First-principles data

Crystal; Space group; expt.; Theory; Volume [Å³/atom]
chalcopyrite LiGaTe2; I-42d; -; B3LYP; 31.4
Cs2HgSn3S8; P212121, no. 19; volume = 30.25 Å³/atom (293 K, diffraction); r2SCAN+rVV10; 30.1
CaMg2Bi2; P-3m1, no. 164; volume = 29.57 Å³/atom (173 K, diffraction); HSE06+D3; 28.1
Tl2SnS3; C2/m, no. 12; volume = 27.15 Å³/atom (diffraction); SCAN; 27.9
NiPS3; C2/m, no. 12; -; PBEsol; 18.1
NiWO4; P2/c; volume = 10.65 Å³/atom (diffraction); PBEsol; 10.4
La2S3; Pnma; volume = 25.78 Å³/atom (diffraction); revPBE+D3; 24.1
orthorhombic SrBi2Nb2O9; -; volume = 13.53 Å³/atom (diffraction); AM05; 13.9
KY(TeO3)2; Pnma, no. 62; volume = 17.39 Å³/atom (298 K, diffraction); r2SCAN+D4; 17.1
InI; Cmcm, no. 63; volume = 37.20 Å³/atom (diffraction); r2SCAN; 37.8
Rb2CuCl4; Cmce, no. 64; volume = 28.70 Å³/atom (diffraction); r2SCAN; 28.6
CsCl-type YIr; -; volume = 19.65 Å³/atom (diffraction); rVV10; 20.7
CeTe3; Cmcm, no. 63; CeTe3 (Ama2): volume = 31.13 Å³/atom (diffraction); SCAN; 31.7
Cs2SnP2Se6; P21/c, no. 14; volume = 32.97 Å³/atom (293 K, diffraction); PBE0; 35.6
HgSO4; Pmn21, no. 31; volume = 12.65 Å³/atom (diffraction); optB88-vdW; 13.1
calomel (HgCl); -; volume = 27.35 Å³/atom (diffraction); r2SCAN+D3; 27.2
Bi2O2Se; I4/mmm, no. 139; volume = 18.49 Å³/atom (diffraction); r2SCAN+D4; 18.4
CsCl-type NH4Cl; P-43m, no. 215; -; BEEF-vdW; 10.3
β-Ga2Se3; Cc, no. 9; volume = 24.56 Å³/atom (diffraction); BEEF-vdW; 26.7
α-Ca; -; volume = 43.93 Å³/atom (298 K, diffraction); r2SCAN+D4; 42.7
GdScS3; Pnma, no. 62; volume = 21.24 Å³/atom (diffraction); LAK; 22.2
TeCl4; C2/c, no. 15; volume = 30.23 Å³/atom (diffraction); vdW-DF3-opt2; 28.8
NbIr; P4/mmm, no. 123; volume = 15.67 Å³/atom (diffraction); rVV10; 16.5
scheelite-type BaWO4; -; -; r2SCAN+D3; 16.6